Simulation summary

[PET-OMat-S (machine-learned potential)] YS in Fm-3m, on the lattice of LaS: G_Hill = 16.99 GPa, isotropic Young's modulus in the Voigt–Reuss–Hill (VRH) scheme = 44.61 GPa, C11 = 80.15 GPa, C12 = 19.60 GPa, C44 = 11.30 GPa, Poisson's ratio νH in the Hill approximation = 0.313 [measured: unstrained YS (Fm-3m): Young's modulus = 125.5 GPa (single crystal, isotropic average of ultrasonic single-crystal elastic constants), C11 = 250 GPa, C12 = 20 GPa, C44 = 30 GPa; unstrained YS (NaCl type, Fm-3m): shear modulus = 48.88 GPa (polycrystal), Poisson's ratio = 0.284 (polycrystal)]
[AM05] YCr2Ge2 in I4/mmm, No. 139: net spin moment = 0.00 μB/atom
[OFR2] ferroelectric orthorhombic hafnium oxide: average volume per atom = 10.9 Å3/atom [measured: HfO2 (P21/c): volume = 11.53 Å³/atom (diffraction)]
[r²SCAN] Ir3B2 in Imma, No. 74, -0.5% axial strain in the [001] direction: average volume per atom = 11.8 Å3/atom
[PBEsol] zinc-blende GaSb in F-43m, -0.8% biaxial strain in the (001) plane: average volume per atom = 28.2 Å3/atom
[LDA] antifluorite magnesium stannide in Fm-3m, No. 225: average volume per atom = 24.5 Å3/atom [measured: volume = 25.73 Å³/atom (diffraction)]
[r²SCAN] Na2ZnBr2I2 in P1, No. 1: electron effective mass m* = 0.38 m₀
[OFR2] Ti6CrSb2 in Amm2, +2% uniaxial strain along [001], other dimensions held: density of states within about 0.2 eV of the Fermi energy = 1.063 states/eV per atom
[LDA] AlPSnS in P3m1, No. 156: compression modulus = 37 GPa
[N12] Rh7Si in Fm-3m, No. 225: average volume per atom = 13.5 Å3/atom
[PBEsol] Te2SeSO8 in Cm, No. 8, +0.5% axial strain in the [010] direction (remark: doubtful): mh* (harmonic average over directions) = 2.737 m₀
[r²SCAN] Sc8Fe3RuPd4 in I4/mmm, No. 139, at p = 3 GPa: length of lattice vector a = 6.382 Å, c lattice constant = 12.70 Å, ρ_calc = 6.767 g/cm³, nearest-neighbor distance averaged over all atoms = 2.720 Å, shortest center-to-vertex distance in the Sc coordination polyhedron = 2.683 Å, longest Sc bond length in the first coordination shell = 3.383 Å
[PBEsol] Cs2KTiF6 in Fm-3m, No. 225: net spin moment = 0.10 μB/atom
[rVV10] VPtSSe3 in P3m1, No. 156, cell parameters taken from TaPtSSe3: net spin moment = 0.18 μB/atom
[PBEsol] Mo6MnFeAl4C4 in Cm, No. 8, +0.8% axial strain in the [010] direction: density of states within about 0.4 eV of the Fermi energy = 0.547 states/eV per atom, spin polarisation near the Fermi level = -18.75 %, maximum local spin moment = 1.561 μ_B, E_strain = 0.668 meV/atom, stress along the uniaxial loading direction (positive for tension) = 2.212 GPa
[r²SCAN] HfTi2N in Cmc21: density of states within about 0.2 eV of the Fermi energy = 0.594 states/eV per atom